- monoclinic ordered W0.5Mo0.5S2 in Pm, no. 6, +0.75% (001) biaxial strain: r2SCAN meta-GGA calculated smallest valence-to-conduction band gap at the same k-point 1.740 eV [expt.: unstrained W0.5Mo0.5S2 (alloy, 2H, P63/mmc): smallest direct gap 1.94 eV (80 K, reflectance spectroscopy)]
- hexagonal B1 P1 in P-6m2, no. 187: MACE-MPA-0 (machine-learned potential) E_form 0.99 eV atom⁻¹ [expt.: B1 P1 (cubic, F-43m): formation enthalpy -27.6 kcal/mol (298 K)]
- Sr3PCl3 in Pm-3m: DFT (PBE) calculated band gap Eg 1.58 eV
- tetragonal ruthenium cobalt silicide RuCoSi2 in P4/mmm, no. 123: DFT (PBEsol) (remark: without LO-TO splitting) highest-frequency Γ mode without LO–TO splitting 468 cm^-1
- tetragonal strontium titanium tin oxide Sr2TiSnO6 in I4/m, no. 87, -1.5% (100) biaxial strain: optB88-vdW strain-induced change in total energy 5.941 meV per atom, half-trace of the in-plane stress tensor (compression negative) -5.005 GPa
- Bi1 I1 Te1, atomically thin sheet, both in-plane lattice constants changed by +2%: DFT (PBEsol) (remark: doubtful) electron affinity χ 4.61 eV
- monoclinic tungsten molybdenum silicide W2MoSi6 in C2/m, no. 12, +1% (010) biaxial strain: DFT (PBEsol) cell volume per atom 13.5 Å3/atom
- TiRuO3 in Cc: GW (G0W0@PBE) calculated band gap Eg 1.36 eV
- monoclinic indium gallium aluminum nitride InGaAlN3 in Cm, no. 8: PET-OMat-S (machine-learned potential) lowest Γ-point phonon frequency excluding acoustic modes (imaginary reported as negative) 90.41 cm^-1
- tetragonal ordered AlAs0.5Sb0.5 in P-4m2, no. 115, -3% [100] uniaxial strain: HSE06 hybrid DFT calculated band gap Eg 1.20 eV
- hexagonal gallium nitride GaN in P-6m2, no. 187: DFT (PBEsol) DOS within ~0.2 eV of EF 0.264 states/eV per atom, avg. Fermi velocity vF 5.011 10⁵ m/s, relative energy vs. the wurtzite polymorph 919.1 meV per atom
- hexagonal Ge3 Pd6 Si3 Zr1 in P-6m2, no. 187: DFT (PBEsol) density ρ 8.519 g/cm3, average nearest-neighbor distance 2.510 angstrom, unit-cell edge length a 5.410 angstrom, lattice constant c 7.935 angstrom, avg. NN distance at the Pd site (10 neighbors) 2.651 angstrom
- hexagonal ordered Ba0.5Sr0.5HfS3 in P-6m2, no. 187: PW91 (remark: doubtful: it includes the strain energy of another functional's geometry) E_form -1.76 eV atom⁻¹
- MnFeGe4 in I422, -2% biaxial strain in the (100) plane: DFT (PBEsol) DOS within ~0.2 eV of EF 0.505 states/eV per atom, spin polarization near EF -15.48 %, maximum site-projected spin moment 1.294 Bohr magnetons, strain-induced change in total energy 12.70 meV per atom, half-trace of the in-plane stress tensor (compression negative) -7.576 GPa
- rhombohedral tin tungsten oxide SnW3O8 in R-3, no. 148: DFT (PBEsol) cell volume per atom 11.5 Å3/atom
- monoclinic copper aluminum molybdenum selenide CuAlMo2Se8 in P2, no. 3: rSCAN DOS within ~0.4 eV of EF 0.573 states/eV per atom
- TaNbCN in P3m1, +1% biaxial strain in the (0001) plane: PET-OMat-S (machine-learned potential) strain-induced change in total energy 4.034 meV per atom, half-trace of the in-plane stress tensor (compression negative) 5.726 GPa
- tetragonal Fe2Co2PtNi intermetallic in P4mm, no. 99: MACE-MPA-0 (machine-learned potential) bulk elastic modulus 199 GPa
- monoclinic B4 Ga1 P5 in Cm, no. 8: DFT (PBEsol) unit-cell edge length a 11.00 angstrom, lattice parameter b 3.300 angstrom, lattice constant c 8.166 angstrom, density ρ 3.428 g/cm3, average nearest-neighbor distance 1.997 angstrom, ∠(a, c) of the conventional cell 118.9 °
- rhombohedral As1 B6 N5 in R32, no. 155: GFN1-xTB (tight binding) lowest Γ-point phonon frequency excluding acoustic modes (imaginary reported as negative) -208.6 cm^-1
- Hf4CdSnC2 in P-6m2: DFT (PBE) E_form -0.72 eV atom⁻¹
- cubic gadolinium rhodium antimonide Gd4Rh7Sb6 in Im-3m, no. 229: PBE+U magnetic moment 0.00 Bohr magnetons per atom
- hexagonal tin rhenium sulfide Sn3ReS8 in P-6m2, no. 187: WC DOS within ~0.4 eV of EF 0.221 states/eV per atom
- zinc-blende Si0.5Ge0.5 in F-43m, no. 216: SevenNet-0 (machine-learned potential) polycrystalline shear modulus in the Voigt-Reuss-Hill approximation 31.46 GPa, isotropic Young's modulus in the Voigt–Reuss–Hill (VRH) scheme 83.07 GPa, energy relative to the P3m1 phase -3.41 meV per atom
- cubic magnesium lanthanum sulfide MgLa2S4 in Fd-3m, no. 227: DFT (PBEsol) unit-cell edge length a 11.53 angstrom, density ρ 3.731 g/cm3, average nearest-neighbor distance 2.627 angstrom, shortest center-to-vertex distance in the La coordination polyhedron 2.861 angstrom, longest La bond length in the first coordination shell 2.861 angstrom
- cubic BAs in F-43m, no. 216, [110], [001] shear strain component = +3.38%: GW (G0W0@PBE) calculated band gap Eg 1.57 eV [expt.: unstrained BAs (cubic (zinc blende), F-43m): band gap 1.82 eV (single crystal, 300 K, UV-visible absorption)]
- rhombohedral As1 Li2 O6 Ta1 in R3, no. 146: DFT (PBE) (remark: doubtful) average electron effective mass 0.91 m_e
- tetragonal ordered Sn0.0625Si0.4375Ge0.5 in P-4m2, no. 115, at p = 2 GPa: GFN1-xTB (tight binding) cell volume per atom 23.1 Å3/atom
- CsMnI3 in P63/mmc, +3% biaxial strain in the (0001) plane, other dimensions held: MACE-MPA-0 (machine-learned potential) strain-induced change in total energy 6.384 meV per atom, half-trace of the in-plane stress tensor (compression negative) 0.737 GPa
- trigonal niobium nitride Nb2N in P-3m1, no. 164: DFT (PBE) cell volume per atom 13.8 Å3/atom
- SF4 in P212121: HSE06@PBE calculated band gap Eg 6.48 eV
- 1T-MnTe2 in P-3m1: LDA (VWN) calculated band gap Eg 0.00 eV